Computed values

According to r2SCAN meta-GGA, tetragonal HgInGaTe4 in I-4 (remark: doubtful) has a static permittivity of 13.9.
According to DFT-LDA, tetragonal BaSnO2 in P4mm (remark: doubtful) has a hole mass (harmonic mean over directions) of 1.016 m_e.
At the DFT-LDA level, fluorite-type Al2Cu (-1% equibiaxial strain in (001)) shows a lowest optical phonon at the zone centre (negative if imaginary) of 276.5 cm⁻¹.
According to GGA-PBEsol, hexagonal Pt3In2 in P63/mmc (-2.25% strain applied along the [0001] axis) has a density of states within about 0.4 eV of the Fermi level of 0.201 states/eV per atom, an energy relative to the unstrained cell of 6.297 meV/atom and a uniaxial stress, positive in tension of -4.896 GPa.
According to GGA-PBE, rhombohedral SbFeO3 in R3m (-1.5% strain applied along the [0001] axis) has a volume of 13.3 Å³ per atom.
According to SevenNet-l3i5 (machine-learned potential), hexagonal InGaO3 in P63/mmc has a volume of 12.0 Å³ per atom. As measured, it has a volume of 11.42 Å³/atom (diffraction).
At the PBE+U level, tetragonal Pb3ZrTi2O9 in P4/mmm shows a volume of 13.3 Å³ per atom.
At the GGA-PBE level, NiO2 in Fd-3m shows a density of 4.743 g/cm³, a mean distance to the nearest neighbour of 1.886 Å, a lattice constant a of 7.979 Å and a mean distance from the Ni site to its 6 nearest neighbours of 1.886 Å.
At the DFT-LDA level, willemite-II silicon nitride shows an energy relative to the P63/m structure of 69.21 meV/atom.
According to GGA-PBE, rhombohedral Sb in R-3m (+0.5% uniaxial strain along [11-20]) (remark: doubtful) has a density of states within about 0.2 eV of the Fermi level of 0.063 states/eV per atom.
According to HSE06@PBE, monoclinic Ca2Mg4AsBi3 in Cm (-1.2% strain applied along the [001] axis) has a calculated smallest direct gap of 1.042 eV.
According to PBE+U, monoclinic Ag6Mn2O7 in P2/c has a largest spin moment on one atom of 3.550 μB.
At the GGA-PBE level, zinc-blende cadmium telluride in F-43m (+2.4% uniaxial deformation along [110], cell otherwise fixed) shows a calculated band gap of 0.51 eV. Measurements on unstrained CdTe (F-43m) find a band gap of 1.56 eV (bulk).
At the MACE-MPA-0 (machine-learned potential) level, Al4PAs2Sb in R3m shows a bulk modulus of 76 GPa.
At the GGA-PBEsol level, ZrHfGeN in R3m (+1.5% uniaxial strain along [0001]) shows a mean transverse strain of -0.585 %.
According to GGA-PBEsol, tetragonal BaMn2Sb2 in I4/mmm (-2.4% strain applied along the [110] axis) (remark: not the ground state) has a lattice constant a of 4.390 Å, a lattice constant c of 12.78 Å, a density of 6.618 g/cm³, a mean distance to the nearest neighbour of 2.817 Å, a shortest distance from Mn to its first shell of neighbours of 2.641 Å and a longest distance from Mn to its first shell of neighbours of 2.641 Å. When unstrained BaMn2Sb2 (tetragonal ThCr2Si2-type, I4/mmm) is measured, a = 4.397, c = 14.33 Å (single crystal, 300 K, single-crystal XRD).